Calculated properties

According to PBE0@PBE, CdTe₂Zn (P3m1, #156) has a calculated E_g^dir of 2.182 eV. According to hybrid DFT (HSE06), AlB₃N₄ (P3m1, #156) has a calculated E_g^dir of 6.440 eV. According to DFT (PBEsol), O₄TiZr (C2/m, #12) has a calculated E_g^dir of 2.923 eV. When O4TiZr (alloy, Pbcn) is measured, the band gap is 3.65 eV (diffuse reflectance at room temperature). At the PBE0@PBE level, MgO shows a calculated E_g^dir of 7.315 eV. In experiments on it, the band gap is 7.8 eV (direct). At the DFT (PBEsol) level, a (110)-oriented surface of Mg₂O₄SnZn (I4mm, #107) (4.3 Å film) shows a calculated E_g^dir of 2.059 eV. According to HSE06@PBE, a sheet of In2SeS (P3m1) (2 layers) has a calculated E_g^dir of 1.854 eV. At the r2SCAN+D3(BJ) level, γ-InSe shows a calculated E_g^dir of 0.823 eV. As measured, it has a smallest direct gap of 1.35 eV (rhombohedral). According to hybrid DFT (HSE06), BrCl₃Li₄ (R-3m, #166) has a calculated E_g^dir of 6.321 eV. According to DFT (PBE), rock-salt BaO (Fm-3m, #225) has a calculated E_g^dir of 1.989 eV. In experiments on it, the smallest direct gap is 3.98 eV (NaCl type, single crystal, 2 K, direct gap at X point). At the rev-vdW-DF2 level, a freestanding sheet of HfSe₈Zr₃ (P-3m1, #164) (1 layer) shows a calculated E_g^dir of 0.406 eV. According to DFT (r2SCAN), GeSiSn (Cm, #8) has a calculated E_g^dir of 0.285 eV. At the HSE06@PBE level, a (111)-oriented surface of CaCl₂ (Fm-3m, #225) (15.3 Å film) shows a calculated E_g^dir of 6.660 eV. In the lab, bulk CaCl2 (Pnnm) shows a band gap of 10.5 eV (single crystal, XPS and quantum yield). At the PBE0@PBE level, r-BN (R3m, #160) shows a calculated E_g^dir of 6.841 eV. In experiments on BN (hexagonal (h-BN), P63/mmc), the smallest direct gap is 6.4 eV (film, 300 K, photocurrent spectroscopy). According to HSE06@PBE, the (110) surface of BNbO4 (I41/amd) (6.7 Å film) has a calculated E_g^dir of 4.812 eV. At the PBE0@PBE level, a (10-10)-oriented surface of wurtzite AsGa (P6₃mc, #186) (10.5 Å film) shows a calculated E_g^dir of 2.189 eV. Experiment gives bulk AsGa (F-43m) a band gap of 1.43 eV (bulk). At the PBE0@PBE level, the (110) surface of MgCdSe2 (I-42d) (4.2 Å film) shows a calculated E_g^dir of 4.028 eV.